Calculated properties

optB88-vdW gives cadmium fluoride (CdF$_2$) (space group Pnma, #62) an atomic volume of 12 Å^3/atom. In the lab, CdF2 (Fm-3m) shows a volume of 13.03 Å³/atom (diffraction). DFT (PBE) gives YSc$_2$Ga$_2$N$_5$ (space group R$\bar{3}$m, #166) an atomic volume of 11 Å^3/atom. PBE+D3(BJ) gives NiNbS4 (space group P-6m2) (+1.2% biaxial strain in the (0001) plane) an atomic volume of 18 Å^3/atom. DFT (PBEsol) gives RhO2 (space group I41/amd) an atomic volume of 12 Å^3/atom. DFT (r2SCAN) predicts that ordered Sn$_{0.25}$Si$_{0.75}$ (space group Cmcm, #63) has an atomic volume of 23 Å^3/atom. PBE+D3(BJ) gives zinc tin arsenide (ZnSnAs$_2$) (space group R3m, #160) an atomic volume of 25 Å^3/atom. In experiments on ZnSnAs2 (I-42d), the volume is 25.04 Å³/atom (diffraction). SevenNet-l3i5 (machine-learned potential) predicts that La$_2$YAlO$_6$ (space group Pm, #6) has an atomic volume of 17 Å^3/atom. DFT (PBEsol) gives Pb$_3$Si$_3$N$_8$ (space group C2, #5) an atomic volume of 13 Å^3/atom. SevenNet-0 (machine-learned potential) predicts that GeScSbSe2Te2 (space group I-4m2) (-2.4% uniaxial strain along [001]) has an atomic volume of 28 Å^3/atom. MACE-MPA-0 (machine-learned potential) predicts that LaBiFe$_2$O$_6$ (space group P4/mmm, #123) has an atomic volume of 12 Å^3/atom. PET-OMAD-S (machine-learned potential) predicts that Pb$_2$Hg$_3$Zn$_3$S$_8$ (space group P3m1, #156) has an atomic volume of 25 Å^3/atom. r2SCAN+D3(BJ)-ATM predicts that magnesium telluride (MgTe) (space group Fm$\bar{3}$m, #225) (started as rocksalt) has an atomic volume of 26 Å^3/atom. In experiments on MgTe (P63mc), the volume is 33.00 Å³/atom (diffraction). DFT (PBE) gives Ga$_5$AlP$_2$As$_4$ (space group R3, #146) (at 4 GPa) an atomic volume of 22 Å^3/atom. DFT (PBE) predicts that rock-salt TiN (space group Fm-3m) (+1.5% uniaxial strain along [111]) has an atomic volume of 10 Å^3/atom. As measured, unstrained TiN (Fm-3m) has a volume of 9.49 Å³/atom (diffraction). rev-vdW-DF2 gives TaSiCSn (space group P3m1, #156) an atomic volume of 17 Å^3/atom. DFT (r2SCAN) gives MoCoSi$_4$ (space group R$\bar{3}$m, #166) (at 1.5 GPa) an atomic volume of 14 Å^3/atom. DFT (PBEsol) predicts that C$_5$SnN$_8$ (space group I$\bar{4}$, #82) has an atomic volume of 9 Å^3/atom. DFT (PBEsol) predicts that TaVO$_5$ (space group Cmmm, #65) has an atomic volume of 17 Å^3/atom. Experiment gives TaVO5 (Pnma) a volume of 16.19 Å³/atom (diffraction). DFT (PBEsol) predicts that HfNb$_2$N$_3$ (space group P$\bar{3}$m1, #164) has an atomic volume of 11 Å^3/atom. DFT (PBE) gives ordered Si$_{0.5}$Ge$_{0.125}$Sn$_{0.375}$ (space group Cm, #8) (+1.2% biaxial strain in the (001) plane) an atomic volume of 27 Å^3/atom. DFT-LDA predicts that 2H-molybdenum ditelluride (space group P6$_3$/mmc, #194) (-2% biaxial strain in the (0001) plane) has an atomic volume of 24 Å^3/atom. Experimentally, unstrained MoTe2 (P63/mmc) has a volume of 24.96 Å³/atom (diffraction). DFT (PBE) gives V$_3$Nb$_2$C$_5$ (space group I4/mmm, #139) an atomic volume of 10 Å^3/atom. AM05 predicts that W$_2$MoSi$_6$ (space group C222, #21) has an atomic volume of 13 Å^3/atom. DFT-LDA gives WMoS$_3$Se (space group P3m1, #156) (at 2 GPa) an atomic volume of 17 Å^3/atom. DFT (r2SCAN) gives HfSiO4 (space group P2) an atomic volume of 15 Å^3/atom. In the lab, HfSiO4 (I41/amd) shows a volume of 10.73 Å³/atom (diffraction). SevenNet-l3i5+D3(BJ) (machine-learned potential) predicts that HfSnS$_2$Se$_2$ (space group P3m1, #156) (-1.5% uniaxial strain along [11-20]) has an atomic volume of 24 Å^3/atom. PET-MAD-S 1.6 (machine-learned potential) gives RuPt (space group P$\bar{6}$m2, #187) (at 6 GPa) an atomic volume of 14 Å^3/atom. DFT (r2SCAN) predicts that ScP$_2$S$_4$I (space group P4/mmm, #123) has an atomic volume of 25 Å^3/atom. rev-vdW-DF2 gives AlB$_3$N$_4$ (space group P$\bar{6}$m2, #187) an atomic volume of 11 Å^3/atom. DFT (PBEsol) predicts that InGaSTe (space group Fmmm, #69) (at 1 GPa) (remark: doubtful: the k-mesh, or the interpolation on it, may be too coarse) has an atomic volume of 24 Å^3/atom. DFT (r2SCAN) gives TaVNbCN2 (space group Amm2) (+3% biaxial strain in the (010) plane) an atomic volume of 11 Å^3/atom. DFT (r2SCAN) gives Sr$_4$Nb$_2$O$_9$ (space group P$\bar{3}$m1, #164) an atomic volume of 15 Å^3/atom.